DFT (PBEsol) run on Nb3MoO6 (R3, #146), -0.5% biaxial strain parallel to (0001) finished: mean atomic volume = 11.0 Å^3/atom
HSE06@PBE run on BaF2 (Pnma), on the lattice of PbF2 finished: computed Eg^dir = 9.367 eV; vs expt.: unstrained BaF2 (Fm-3m): smallest direct gap 11.0 eV (far-UV reflectance)
DFT (PBEsol) run on MnS2 (Pa-3, #205), ferromagnetic (001) sheets with alternating magnetization (remark: doubtful: the average over energy may be far from the value at the Fermi level itself, and can even change the other way) finished: near-Fermi-level density of states (DOS, window half-width ≈ 0.4 eV) = 0.703 states/eV per atom
PET-OMat-S (machine-learned potential) run on CdZn5S3Se3 (Cm, #8) finished: formation enthalpy = -0.71 eV per atom
rSCAN run on Ta2NbCo9 (P-3m1, #164) finished: computed band gap = 0.00 eV
PET-OMat-S (machine-learned potential) run on VMoSe2Te2, sheet finished: formation enthalpy = -0.49 eV per atom
revTPSS run on BAlN2 (P-4m2) finished: computed Eg^dir = 2.982 eV
SevenNet-0 (machine-learned potential) run on C1b MnPtSn, -1% biaxial strain parallel to (111) finished: strain-induced change in total energy = 1.301 meV per atom, average in-plane stress (tensile positive) = -1.027 GPa
DFT-LDA run on PbHgI4 (R-3m, #166) finished: mean atomic volume = 36.7 Å^3/atom
PET-OMAD-S (machine-learned potential) run on In2Al2N3P (Pmm2), -1.5% uniaxial strain along [100] finished: mean atomic volume = 14.7 Å^3/atom
DFT (PBEsol) run on BiRuO3 (R3c) finished: mean atomic volume = 11.8 Å^3/atom
DFT-LDA run on SiSSe (P3m1, #156) finished: K0 = 46 GPa